Calculated properties

compound	space group	case	measured	theory	mean atomic volume [A^3/atom]
zinc-blende ZnS	-	-1.5% biaxial strain in the (001) plane	unstrained ZnS (F-43m): volume = 19.84 Å³/atom (diffraction)	Stillinger-Weber (force field)	19.5
rock-salt SrS	Fm-3m	-	volume = 27.27 Å³/atom (diffraction)	DFT (PBE)	27.9
B20 PtAl	P213	at 3 GPa	-	DFT (r2SCAN)	14.3
B1 PbSe	-	+2.25% biaxial strain in the (001) plane	unstrained PbSe (Fm-3m): volume = 28.45 Å³/atom (120 K, diffraction)	DFT (PBEsol)	29.6
SnGeSi4	I-4m2	+1.5% biaxial strain in the (001) plane	-	DFT (PBEsol)	23.0
B2 PdCu	-	+1% uniaxial strain along [110]	unstrained PdCu (Pm-3m): volume = 13.34 Å³/atom (diffraction)	DFT (r2SCAN)	13.3
SiSn	P63mc	+0.75% biaxial strain in the (0001) plane	-	GFN1-xTB (tight binding)	27.8
Sc2C	R-3m	-	-	DFT (PBE)	17.8